Simulation summary

1. Al3AsSe2S [Amm2, orthorhombic]: r²SCAN+rVV10 with independent particles and HSE06's gap electronic permittivity by independent particles 5.80, Abbe number 16.0, spread of the onset of absorption between polarisations 0.25 eV, limiting solar efficiency of a film 500 nm thick 1.3 %, absorption coefficient at 589 nm 0.00 per μm
2. K6SrO4 [P-43m]: r²SCAN with independent particles and HSE06's gap electronic permittivity by independent particles 2.74, Abbe number 16.9, spread of the onset of absorption between polarisations 0.00 eV, limiting solar efficiency of a film 500 nm thick 0.8 %, absorption coefficient at 589 nm 0.00 per μm
3. BaHgO2 [R-3m]: r²SCAN+rVV10 with independent particles and HSE06's gap electronic permittivity by independent particles 3.59, Abbe number 23.9, spread of the onset of absorption between polarisations 0.38 eV, absorption coefficient at 589 nm 0.00 per μm
4. K3In5Se8 [P422]: r²SCAN+rVV10 with independent particles and HSE06's gap electronic permittivity by independent particles 6.46, spread of the onset of absorption between polarisations 0.23 eV, limiting solar efficiency of a film 500 nm thick 11.0 %, absorption coefficient at 589 nm 0.00 per μm
5. Sr3B2Se6 [R-3c]: r²SCAN+rVV10 with independent particles and HSE06's gap electronic permittivity by independent particles 5.05, Abbe number 13.5, spread of the onset of absorption between polarisations 0.09 eV, limiting solar efficiency of a film 500 nm thick 2.4 %, absorption coefficient at 589 nm 0.00 per μm
6. TcSO6F [P21/c, monoclinic]: r²SCAN+rVV10 with independent particles and HSE06's gap electronic permittivity by independent particles 3.73, Abbe number 20.0, spread of the onset of absorption between polarisations 0.07 eV, absorption coefficient at 589 nm 0.00 per μm
7. cesium platinum sulfide (Cs2PtS2) [Immm, orthorhombic]: r²SCAN+rVV10 with independent particles and HSE06's gap electronic permittivity by independent particles 5.38, spread of the onset of absorption between polarisations 0.35 eV, limiting solar efficiency of a film 500 nm thick 6.4 %, absorption coefficient at 589 nm 0.00 per μm
8. strontium cadmium oxide (SrCd2O3) [R3m, rhombohedral]: r²SCAN with independent particles and r²SCAN's gap electronic permittivity by independent particles 5.00, spread of the onset of absorption between polarisations 0.23 eV
9. InSb2Se4Cl [C2/m, monoclinic]: r²SCAN+rVV10 with independent particles and HSE06's gap electronic permittivity by independent particles 10.98, spread of the onset of absorption between polarisations 0.29 eV, absorption coefficient at 589 nm 2.31 per μm
10. SiPCl [Pnnm, orthorhombic]: an independent-particle absorption spectrum (r²SCAN+D4, shifted to HSE06's gap) electronic permittivity by independent particles 5.41, spread of the onset of absorption between polarisations 0.15 eV, calculated height of the onset of absorption above the band gap 0.45 eV
11. Li2BAsO4 [Cc, monoclinic], gap: HSE06, wavelength: 589, thickness: 500: r²SCAN with independent particles and HSE06's gap electronic permittivity by independent particles 2.59
12. CsAsH2 [Amm2], gap: HSE06, wavelength: 589, thickness: 500: r²SCAN+rVV10 with independent particles and HSE06's gap electronic permittivity by independent particles 3.95
13. K2AuBi intermetallic [Cmcm, orthorhombic], gap: HSE06, wavelength: 589, thickness: 500: r²SCAN+rVV10 with independent particles and HSE06's gap electronic permittivity by independent particles 8.74
14. Sn2Sb2Te5 [R-3m, rhombohedral]: r²SCAN+rVV10 with independent particles and r²SCAN+rVV10's gap electronic permittivity by independent particles 41.63, spread of the onset of absorption between polarisations 0.11 eV
15. potassium platinum bromide (K2PtBr4) [P4/mmm, tetragonal]: r²SCAN+rVV10 with independent particles and HSE06's gap electronic permittivity by independent particles 3.34, Abbe number 24.2, spread of the onset of absorption between polarisations 0.80 eV, limiting solar efficiency of a film 500 nm thick 0.4 %, absorption coefficient at 589 nm 0.00 per μm
16. α-Sb2Te3: r²SCAN+D4 with independent particles and r²SCAN+D4's gap electronic permittivity by independent particles 39.24, spread of the onset of absorption between polarisations 0.03 eV [observed: electronic permittivity 51 (in the basal plane, 300 K, infrared reflectance)]
17. HfGeTe2Se [P21/m, monoclinic], gap: G0W0, wavelength: 1064, thickness: 500: r²SCAN+rVV10 with independent particles and G0W0's gap electronic permittivity by independent particles 12.21
18. Ag2KPS4 [I-42m, tetragonal], gap: HSE06, wavelength: 589, thickness: 500: r²SCAN with independent particles and HSE06's gap electronic permittivity by independent particles 5.28
19. Ca11Si4O18S [I4/mmm, tetragonal]: r²SCAN with independent particles and HSE06's gap electronic permittivity by independent particles 3.05, Abbe number 42.7, spread of the onset of absorption between polarisations 0.26 eV, absorption coefficient at 589 nm 0.00 per μm
20. HgRaTeS [Cmc21, orthorhombic], gap: own, wavelength: 589, thickness: 500: r²SCAN with independent particles and r²SCAN's gap electronic permittivity by independent particles 7.76
21. indium gallium telluride (InGaTe5) [I-4, tetragonal], gap: own, wavelength: 589, thickness: 500: r²SCAN+rVV10 with independent particles and r²SCAN+rVV10's gap electronic permittivity by independent particles 14.20
22. InSiP2N5 [P212121, orthorhombic]: r²SCAN with independent particles and HSE06's gap electronic permittivity by independent particles 5.32, Abbe number 15.3, spread of the onset of absorption between polarisations 0.45 eV, limiting solar efficiency of a film 500 nm thick 3.2 %, absorption coefficient at 589 nm 0.00 per μm
23. Ti2RbO2F5 [Pmm2, orthorhombic]: r²SCAN with independent particles and HSE06's gap electronic permittivity by independent particles 2.78, Abbe number 34.9, spread of the onset of absorption between polarisations 0.42 eV, absorption coefficient at 589 nm 0.00 per μm
24. K2SiAs2 [Ibam, orthorhombic]: r²SCAN+rVV10 with independent particles and r²SCAN+rVV10's gap electronic permittivity by independent particles 6.57, spread of the onset of absorption between polarisations 0.39 eV
25. UOCl4 [I4/m, tetragonal]: an independent-particle absorption spectrum (r²SCAN+D4, shifted to HSE06's gap) electronic permittivity by independent particles 4.04, long-wave birefringence by independent particles 0.150, long-wave refractive index by independent particles 2.01, Abbe number 10.1, calculated height of the onset of absorption above the band gap 0.19 eV
26. rubidium gold chloride (RbAuCl3) [C2/m, monoclinic]: r²SCAN+rVV10 with independent particles and HSE06's gap electronic permittivity by independent particles 8.24, spread of the onset of absorption between polarisations 0.93 eV
27. GaSbO4 [I41md, tetragonal]: r²SCAN+rVV10 with independent particles and HSE06's gap electronic permittivity by independent particles 3.75, Abbe number 35.8, spread of the onset of absorption between polarisations 0.88 eV, limiting solar efficiency of a film 500 nm thick 0.8 %, absorption coefficient at 589 nm 0.00 per μm
28. AlLiGe2As4 [I-4, tetragonal]: r²SCAN+rVV10 with independent particles and HSE06's gap electronic permittivity by independent particles 10.46, spread of the onset of absorption between polarisations 0.05 eV, absorption coefficient at 589 nm 6.19 per μm
29. SrAl2P2 [P63/mmc]: an independent-particle absorption spectrum (r²SCAN, shifted to HSE06's gap) electronic permittivity by independent particles 8.94, long-wave birefringence by independent particles 0.129, long-wave refractive index by independent particles 2.99, spread of the onset of absorption between polarisations 0.24 eV, calculated height of the onset of absorption above the band gap 1.39 eV
30. potassium tantalum molybdenum oxide (KTaMoO6) [Cmm2, orthorhombic]: r²SCAN with independent particles and G0W0's gap electronic permittivity by independent particles 4.70, Abbe number 19.8, spread of the onset of absorption between polarisations 0.33 eV, absorption coefficient at 285 nm 1.74 per μm
31. zircon ThGeO4: an independent-particle absorption spectrum (r²SCAN, shifted to HSE06's gap) electronic permittivity by independent particles 3.47, long-wave birefringence by independent particles 0.059, long-wave refractive index by independent particles 1.86, birefringence at 589 nm, if that lies below the direct gap 0.061, refractive index at 589 nm, if that lies below the direct gap 1.89, spread of the onset of absorption between polarisations 0.19 eV [observed: refractive index 1.954 (at 589 nm, along c, polarizing microscope)]
32. paraelectric SbSI: an independent-particle absorption spectrum (r²SCAN, shifted to HSE06's gap) electronic permittivity by independent particles 9.81, calculated height of the onset of absorption above the band gap 0.14 eV [observed: SbSI (phase not stated): electronic permittivity 10 (along c, 295 K)]